PBE run on PtAsF, two-dimensional structure, uniaxially strained in-plane by +1.5%, normal to a shortest lattice vector (remark: doubtful) finished: ionisation energy = 6.02 eV
r²SCAN run on CaCd3Zn2S6 (P3m1) finished: directional harmonic mean hole mass ⟨1/m_h*⟩⁻¹ = 0.624 m0
PBEsol run on Mg2Ge2N3Cl3 (R3), +2.4% biaxial strain in the (10-10) plane finished: average electron effective mass = 0.36 m0
revPBE run on B3N2P (Cm, #8) finished: computed minimum direct band gap = 1.750 eV
PBEsol run on Sn2PbBaO6 (Imm2, #44) finished: ΔE_f = -1.90 eV per atom
HSE06 run on Cd3Hg2S2Te3 (Cm), +3% biaxial strain in the (001) plane, other dimensions held (remark: doubtful: it includes the strain energy of another functional's geometry) finished: strain energy = -21.75 meV/atom
HSE06@PBE run on PtLi8O6 (R-3, #148) finished: computed minimum direct band gap = 3.968 eV
PET-OMat-S+D3(BJ) (machine-learned potential) run on cubic double perovskite BYNO, +0.75% [111] uniaxial strain finished: V/N = 15.4 Å3/atom [observed: unstrained Ba2YNbO6 (Fm-3m): volume 14.99 Å³/atom (diffraction)]
PET-OMAD-S+D3(BJ) (machine-learned potential) run on Al2InB3N6 (Amm2, #38) finished: minimum optical phonon frequency ω_min at the Γ point (imaginary modes negative) = -383.5 1/cm
LDA run on In4N2PSb (Cm, #8) finished: V/N = 21.6 Å3/atom
PBE+U run on K5MnF9 (Pmc21) finished: computed E_g sampled on the k-grid (possibly larger than the full-zone gap, set to 0 when less than 0.1 eV) = 1.41 eV
PBE run on CdZnSeTe (R3m) (remark: without LO-TO splitting) finished: highest optical phonon frequency at Γ = 172 1/cm
PBEsol run on PbSe, sheet, -2% biaxial strain in its plane finished: average electron effective mass = 0.10 m0
r²SCAN run on InBi2SbTe6, two-dimensional structure (remark: doubtful) finished: EA = 4.77 eV
PBE0@PBE run on BAl2As3 (P3m1) finished: computed band gap = 1.83 eV
PET-OMat-S (machine-learned potential) run on Ni7Ge2Si2 (P3m1, #156), at p = 8 GPa finished: V/N = 11.5 Å3/atom
PBE run on W2Ta5C7 (R-3m, #166), biaxially strained by +0.75% in the (0001) plane finished: electronic density of states near the Fermi level (within about 0.4 eV) = 0.370 states/eV per atom, strain energy = 2.273 meV/atom, mean biaxial stress (tension positive) = 4.415 GPa
LDA run on PbSiGe2 (R3m, #160) (remark: doubtful: it includes the strain energy of another functional's geometry) finished: relative energy E_rel (reference: P-4m2 ordering) = 17.88 meV/atom
PET-OMat-S (machine-learned potential) run on In4PAs2Sb (Amm2) finished: minimum optical phonon frequency ω_min at the Γ point (imaginary modes negative) = 31.40 1/cm
PBE run on Au4PF (P-43m, #215) finished: directional harmonic mean hole mass ⟨1/m_h*⟩⁻¹ = 0.438 m0
GFN1-xTB (tight binding) run on Al4P3As (Amm2) finished: V/N = 21.4 Å3/atom
PBE run on AlInOs2Sc4 (Pmmm, #47) finished: ΔE_f = -0.51 eV per atom
revPBE run on alpha-scandium, at p = 4.5 GPa finished: V/N = 23.4 Å3/atom [observed: Sc (P63/mmc) at ambient pressure: volume 24.97 Å³/atom (diffraction)]
rev-vdW-DF2 run on ordered W0.25Mo0.75Te2 (Pm, #6) finished: V/N = 25.7 Å3/atom
PBEsol run on Al2GaScO6 (Cm, #8) finished: average electron effective mass = 0.43 m0
HSE06@PBE run on SnMg2SiN4 (C2, #5) finished: computed band gap = 3.45 eV
RPBE run on zinc-blende indium(III) phosphide (F-43m, #216), biaxially strained by +1.2% in the (001) plane finished: average electron effective mass = 0.06 m0 [observed: unstrained InP (F-43m): electron mass 0.075 m_e (300 K)]
SCAN run on VRuO4 (Cmmm, #65) finished: electronic density of states near the Fermi level (within about 0.2 eV) = 0.578 states/eV per atom
HSE06@PBE run on W4SeTe7 (P3m1) finished: computed band gap = 1.01 eV
PBEsol run on VBaSe3 (P63/mmc, #194), spins antiparallel between neighbouring (0001) planes finished: electronic density of states near the Fermi level (within about 0.2 eV) = 0.863 states/eV per atom, largest single-site spin moment (m_max) = 0.739 Bohr magnetons
PBE run on SnZrO4 (P-4m2, #115) (remark: without LO-TO splitting) finished: highest optical phonon frequency at Γ = 646 1/cm
PBE run on Al7P2As5 (R3m, #160) finished: crystal density = 3.261 g/cm^3, average nearest-neighbor distance ⟨d_NN⟩ = 2.437 Å, a-axis lattice constant = 4.006 Å, lattice constant c = 68.72 Å, average distance from the Al site to its 4 nearest neighbors = 2.454 Å